DFT results

1. Ag2Pd3Sb [Cmmm, No. 65]: LDA (remark: doubtful: it includes the strain energy of another functional's geometry) formation energy -0.20 eV/atom
2. Al4Fe5V [P4/mmm, No. 123]: SevenNet-l3i5 (machine-learned potential) incompressibility 194 GPa
3. Nb4ScZrHf2 [Cm, No. 8]: TM (remark: doubtful: it includes the strain energy of another functional's geometry) relative energy vs. the Cmm2 ordering with 0% heteroatomic pairs 7.378 meV atom⁻¹
4. CaCdC2O6 [R-3]: PBEsol formation energy -1.87 eV/atom
5. BiCuTe2 [I-42d, No. 122]: SevenNet-0 (machine-learned potential) minimum optical phonon frequency ω_min at the Γ point (imaginary modes negative) 19.24 cm-1
6. Co3Pt2PdNi6 [Pmm2]: EAM (force field) incompressibility 191 GPa
7. PtNi5Ru4 [Amm2, No. 38]: PET-OMat-S (machine-learned potential) V/N 12.5 Å³ per atom
8. MnF2 [P4/nbm]: HSE06 (remark: doubtful: differences from other cells or methods may come from unequal k-meshes, smearings or other settings) maximum local spin moment 4.568 Bohr magnetons [measured: MnF2 (rutile, P42/mnm): ordered moment 4.98 μB (for Mn, extrapolated to 0 K)]
9. Ge2N2O [Cmc2_1, No. 36], +2% uniaxial strain along [010], other dimensions held: LDA ΔE vs. the undeformed cell 2.818 meV atom⁻¹, uniaxial stress σ (positive in tension) 3.506 GPa
10. BaPd2Sb2 [I4/mmm], +1.2% uniaxial strain along [100]: r2SCAN calculated energy gap 0.00 eV
11. Sn3Br2I4 [P-3m1]: vdW-DF-cx effective mass of electrons 0.39 m₀
12. Fe2HfGe [Fm-3m, No. 225]: LDA Hill-averaged shear modulus GH 118.2 GPa, aggregate Young's modulus Y (VRH) 303.8 GPa, C11 406.2 GPa, C12 150.9 GPa, C44 112.2 GPa, Hill-averaged Poisson ratio 0.285
13. CO2-III [Cmce, No. 64], +2.4% uniaxial strain along [100], other dimensions held: PBEsol+D3 (remark: doubtful: the differences between the cells may be largely numerical noise or rounding) effective mass of electrons 1.68 m₀
14. Ag2SrBaP2 [P-3m1, No. 164]: MACE-MPA-0 (machine-learned potential) minimum optical phonon frequency ω_min at the Γ point (imaginary modes negative) 71.25 cm-1
15. GaCuPdLa [R3m, No. 160]: r2SCAN volumetric mass density 7.758 g/cc, mean NN distance 2.661 Å, lattice parameter a 4.343 Å, c 14.88 Å, ⟨d⟩ from the Ga site to its 6 NNs 2.563 Å
16. CdPb4Te5 [I4/mmm, No. 139], +2% biaxial strain in the (001) plane: r2SCAN ΔE vs. the undeformed cell 8.238 meV atom⁻¹, average in-plane stress (σxx + σyy)/2 (tensile > 0) 1.901 GPa
17. Mo11W [Immm, No. 71]: r2SCAN lattice parameter a 4.465 Å, lattice constant b 6.312 Å, c 13.39 Å, volumetric mass density 10.91 g/cc, mean NN distance 2.730 Å
18. MnIr5Ta2 [Amm2, No. 38]: PBEsol formation energy -0.58 eV/atom
19. Bi8Te3 [R-3m]: SCAN+rVV10 calculated energy gap 0.00 eV
20. RuPt4NiSi4 [Amm2]: BEEF-vdW formation energy -0.51 eV/atom
21. Cd2GeSe4 [I-42m]: DD-r2SCANH calculated energy gap 2.57 eV
22. C9H8BrNTe [P-1, No. 2]: CAM-B3LYP calculated smallest valence-to-conduction band gap at the same k-point 4.434 eV
23. Fe3Si [Fm-3m, No. 225]: revTPSS magnetization M 1.26 Bohr magnetons per atom [measured: net moment 1.2 μB/atom (roughly)]
24. TiScNa2O4 [P2/m, No. 10], on the lattice of Na2ScCrO4: PBEsol electronic DOS in a window of about ±0.2 eV centered on the Fermi energy 0.377 states/eV per atom, spin polarization near the Fermi level 55.26 %, maximum local spin moment 0.642 Bohr magnetons